formula & symmetry & case & method & result & lab value \\
\hline
rhombohedral AgBr3Pb & R3c & - & DD-r2SCANH with spin-orbit coupling & calculated energy band gap 3.25 eV & - \\
orthorhombic K2PdPt2Se4 & Fmmm & - & HSE06 with spin-orbit coupling & Eg (HSE06+SOC) 1.19 eV; VBM spin splitting (HSE06) 0.000 meV; Rashba parameter at the valence band maximum (HSE06) 0.00 eV Å; HSE06 spin-splitting energy ΔE at the CBM 0.000 meV; HSE06 conduction-band-edge Rashba constant 0.00 eV Å; valley splitting Δv of the valence band edge at the HSE06 level 0.000 meV & - \\
orthorhombic Al2MgS4 & Pnma & - & r2SCAN & theoretical density 2.55 g/cm3; signed distance to the hull of all other phases (positive above) -31 meV/atom; crystal binding energy relative to isolated atoms 4.36 eV/atom & - \\
half-Heusler GeIrNb & - & - & r2SCAN & cell volume per atom 17.9 A^3/atom & GeIrNb (Pnma): volume = 15.52 Å³/atom (diffraction) \\
trigonal F6GeK2 & P-3m1 & - & HSE06+D3 & calculated smallest direct gap 8.86 eV; theoretical density 3.52 g/cm3; signed distance to the hull of all other phases (positive above) -66 meV/atom & density = 3.32 g/cm³ \\
Lu2Ni4SiP3 & P4mm & - & r2SCAN & theoretical density 8.61 g/cm3; signed distance to the hull of all other phases (positive above) 27 meV/atom; crystal binding energy relative to isolated atoms 5.23 eV/atom; DOS at EF 0.33 per eV per atom & - \\
Ca2NiO4 & Pbam & - & r2SCAN+U & calculated smallest direct gap 1.44 eV & - \\
monoclinic O4PbW & P2/c & - & HSE06 & static relative permittivity 23.8 & O4PbW (I41/a): static permittivity = 21.4 (ceramic, microwave frequency) \\
monoclinic AsLa2N3O4 & C2/m & - & r2SCAN+rVV10 & cell volume per atom 16.9 A^3/atom & - \\
cubic BaBi2KO6 & Fm-3m & - & r2SCAN & theoretical density 7.36 g/cm3; signed distance to the hull of all other phases (positive above) -3 meV/atom; crystal binding energy relative to isolated atoms 4.11 eV/atom; DOS at EF 0.07 per eV per atom & - \\
monoclinic AuCl2Cu & C2/c & - & optB86b-vdW & calculated energy band gap 1.55 eV & - \\
SnSbTe & P-3m1 & - & r2SCAN & cell volume per atom 33.4 A^3/atom & - \\
orthorhombic LaSnTe3Tl & Imm2 & - & r2SCAN+rVV10 & lowest optical phonon frequency at Γ -44 cm^-1; highest phonon frequency 154 cm^-1 & - \\
AgHgSI & Pmma & - & r2SCAN+D4 & magnetization M 0.00 Bohr magnetons per atom & - \\
trigonal Mg7PSr2 & P-3 & wavelength: 850, thickness: 10 & r2SCAN & lowest principal plasma energy 0.46 eV; second-largest principal plasma energy ħω_p as a fraction of the largest 1; optical reflectivity at a wavelength of 850 nm 83 %; localized surface plasmon resonance quality factor −ε1/ε2 at 850 nm 0.79; CIE L* 93; a* (CIE 1976 L*a*b*) -1 & - \\
orthorhombic GeIrP & Pmn21 & - & r2SCAN+rVV10 & static relative permittivity 28.7 & - \\